CsHg2GaTe4 (I222), on the lattice of CsHg2InTe4 by DFT-r2SCAN => θD from elastic constants 100.4 K
ZnSnGePAs (P1), +2% biaxial strain in the (001) plane, other dimensions held by DFT-HSE06 => theoretical bandgap 0.44 eV
NiAg2Cu4 (R3m) by PET-OMat-S (machine-learned potential) => volume per atom 13.5 A^3/atom
In5GaP6 (P3m1), -2% biaxial strain in the (0001) plane by PET-OMat-S (machine-learned potential) => strain energy 8.781 meV/atom, mean in-plane stress σ∥ (positive = tensile) -2.821 GPa
PtSbS (P213), at 2 GPa by DFT-HSE06 => theoretical bandgap 0.00 eV; vs measured: PtSbS (P213) at ambient pressure: band gap 0 eV (a metal, no gap)
Pd2Te3 (R-3m) by rVV10 => density of electronic states g(E) within roughly 0.2 eV on either side of the Fermi level 0.564 states/eV per atom, isotropic shear modulus μ (Hill approximation) 21.06 GPa, modulus of elasticity (Hill average) 56.97 GPa, C11 95.84 GPa, C12 52.23 GPa, C13 53.71 GPa
Y3GeN (Pm-3m) by DFT-r2SCAN => density of electronic states g(E) within roughly 0.2 eV on either side of the Fermi level 0.543 states/eV per atom
Zn2Sb2O7 (C2/m), under uniaxial strain of +2.4% in the [001] direction, other dimensions fixed by r2SCAN50 => theoretical smallest direct gap 6.781 eV
Pb3Cd3S2Te4 (P4mm) by WC => density of electronic states g(E) within roughly 0.4 eV on either side of the Fermi level 0.259 states/eV per atom
SbCl5 (P21/c), at 3 GPa by rVV10 => lowest optical phonon frequency at Γ (imaginary shown as negative) 35.30 cm-1
Pb4H6Cl10Si4 (P-1), under uniaxial strain of -3.6% in the [100] direction, other dimensions fixed by HSE06+D3(BJ) => theoretical bandgap 2.97 eV
K2Mg2SbBi (P4mm) by DFT-PBEsol => ΔHf -0.55 eV atom⁻¹